First-principles data

Task: estimate the r2SCAN+SOC result for Ge$_{2}$Si$_{3}$C$_{2}$ (R3m) (at p = 4 GPa).
Answer: average volume per atom 14.5 Å³ per atom

Q: What does LDA give for GaFe$_{3}$Si$_{2}$ (P6/mmm) (-1.6% (0001) biaxial strain)?
A: The electronic DOS in a window of about ±0.4 eV centered on the Fermi energy is 0.552 states/eV per atom and the max. atomic spin moment m$_{s}$ is 1.448 μ_B.

Task: estimate the PBEsol result for MnCo2Pb3 (Cmmm).
Answer: softest optical mode frequency at q = 0 (negative if unstable) 52.79 cm⁻¹

Q: What does LDA give for ZnHfN2 (P3m1)?
A: The theoretical min. direct gap is 2.803 eV.

Q: What does PET-MAD-S 1.6+D3(BJ) (machine-learned potential) give for LiLuS2 (I41/amd)?
A: The enthalpy of formation is -2.18 eV atom⁻¹.

Q: What does HSE06 give for Ag$_{2}$O$_{3}$ (Fdd2)?
A: The theoretical band gap is 1.75 eV.

Q: What does optB88-vdW give for CsLi2ScBr6 (R-3)?
A: The Hill-averaged shear modulus G$_{H}$ is 8.56 GPa, the modulus of elasticity (Hill average) is 22.19 GPa, the elastic constant C$_{11}$ is 36.34 GPa, the elastic constant C$_{12}$ is 12.33 GPa and the elastic constant C$_{13}$ is 9.79 GPa.

Q: What does mBEEF give for L12 Co$_{3}$Ta (Pm$\bar{3}$m) (+1.6% (111) biaxial strain)?
A: The average volume per atom is 11.7 Å³ per atom.
In experiments on unstrained Co3Ta (Pm-3m), the volume is 12.36 Å³/atom (diffraction).

Q: What does r2SCANh give for SnSi$_{2}$ (Imm2)?
A: The theoretical band gap is 0.86 eV.

Q: What does vdW-DF give for NaGeAs (R3m) (remark: without LO-TO splitting)?
A: The highest Γ-point phonon frequency is 250 cm⁻¹.

Task: estimate the r2SCAN result for RhLa$_{2}$ (P$\bar{3}$m1).
Answer: electronic DOS in a window of about ±0.2 eV centered on the Fermi energy 0.993 states/eV per atom, avg. Fermi velocity v$_{F}$ 3.684 10⁵ m/s, isotropically averaged Drude plasma energy 3.773 eV, basal-plane Drude plasma energy ħω_p 3.727 eV, ħω_p,c 3.863 eV and direction-averaged ρλ 15.39 10⁻¹⁶ Ω m²

Task: estimate the MS-B86bl result for IrTi (Pm$\bar{3}$m) (remark: doubtful: it includes the strain energy of another functional's geometry).
Answer: enthalpy of formation -0.79 eV atom⁻¹

Task: estimate the HSEsol result for Hg2CuTi-type CoTi$_{2}$Si (remark: doubtful).
Answer: theoretical band gap 0.77 eV

Q: What does PET-OMat-S (machine-learned potential) give for BeZnGe2Sb3P (P1)?
A: The average volume per atom is 25.3 Å³ per atom.

Q: What does r2SCAN give for Ca$_{4}$PCl$_{5}$ (C2/m)?
A: The average volume per atom is 27.5 Å³ per atom.

Q: What does LDA give for ZnBeSe$_{2}$ (P3m1)?
A: The theoretical min. direct gap is 2.013 eV.

Q: What does HSE06 give for Ga$_{2}$Nb$_{3}$ (P4/mbm)?
A: The theoretical band gap is 0.00 eV.

Q: What does PBEsol give for InLu$_{2}$Se (R$\bar{3}$m) (in the Sc$_{2}$InSe lattice)?
A: The basal-plane resistivity scaling figure of merit (ρ$_{0λ}$) is 16.63 10⁻¹⁶ Ω m² and the ρλ product along [001] is 19.35 10⁻¹⁶ Ω m².

Q: What does PET-MAD-S 1.6 (machine-learned potential) give for AuPdZr$_{2}$ (P4/mmm)?
A: The average volume per atom is 19.1 Å³ per atom.

Task: estimate the LAK result for ZnPbCs$_{2}$F$_{6}$ (Fm$\bar{3}$m) (remark: doubtful: it includes the strain energy of another functional's geometry).
Answer: enthalpy of formation -2.94 eV atom⁻¹

Q: What does rVV10 give for BiBr$_{3}$ (C2/m) (remark: without LO-TO splitting)?
A: The highest Γ-point phonon frequency is 158 cm⁻¹.

Q: What does r2SCAN+rVV10 give for Nb$_{2}$O$_{5}$ (Pmmn)?
A: The theoretical band gap is 2.71 eV.
Experiment gives Nb2O5 (phase not stated) a band gap of 3.4 eV (approximate).

Q: What does HSE06 give for AlZnRbBr$_{6}$ (P312)?
A: The enthalpy of formation is -1.35 eV atom⁻¹.

Q: What does HSE06 give for L12 Rh$_{3}$Ti ([001] axis strained uniaxially by +1.5%) (remark: without LO-TO splitting)?
A: The highest Γ-point phonon frequency is 232 cm⁻¹.

Q: What does HSE06+BSE give for AlScO$_{3}$ (P2$_{1}$/m) (+3% (100) biaxial strain)?
A: The E$_{B}$ of the lowest-lying direct exciton is 1.375 eV, the energy of the first bright exciton is 5.308 eV and the BSE refractive index at 589 nm is 1.945.

Task: estimate the rVV10 result for Ca$_{2}$TeI$_{2}$ (R$\bar{3}$m) (in the Sr$_{2}$TeI$_{2}$ lattice) (remark: without LO-TO splitting).
Answer: highest Γ-point phonon frequency 193 cm⁻¹

Task: estimate the r2SCAN+rVV10 result for Ti2Pt3 (C2/m).
Answer: electronic DOS in a window of about ±0.2 eV centered on the Fermi energy 0.794 states/eV per atom

Q: What does EAM (force field) give for AuPd$_{4}$ (Immm)?
A: The Hill-averaged shear modulus G$_{H}$ is 41.96 GPa, the modulus of elasticity (Hill average) is 117.0 GPa, the Hill-averaged Poisson ratio is 0.394, the longitudinal wave speed c$_{L}$ in a polycrystal is 4.192 km s⁻¹, the polycrystalline shear wave velocity is 1.754 km s⁻¹ and the Debye temperature Θ$_{D}$ from the average sound velocity is 238.7 K.

Task: estimate the r2SCAN result for MnMoCr$_{2}$ (R$\bar{3}$m) (remark: doubtful).
Answer: electronic DOS in a window of about ±0.4 eV centered on the Fermi energy 0.684 states/eV per atom, spin polarization near E$_{F}$ 49.45 %, highest zone-center phonon frequency of the computed cell 267.5 cm⁻¹ and max. atomic spin moment m$_{s}$ 3.519 μ_B

Task: estimate the HSE06 result for BiGa$_{2}$SbO$_{8}$ (Cmmm).
Answer: theoretical band gap 1.63 eV

Q: What does HSE06 give for Cu$_{5}$YTe (P4/mmm)?
A: The enthalpy of formation is 0.09 eV atom⁻¹.

Task: estimate the BEEF-vdW result for Pb$_{5}$Mg$_{2}$S$_{4}$Se$_{3}$ (R3m).
Answer: directionally averaged hole effective mass (harmonic mean) 0.203 m₀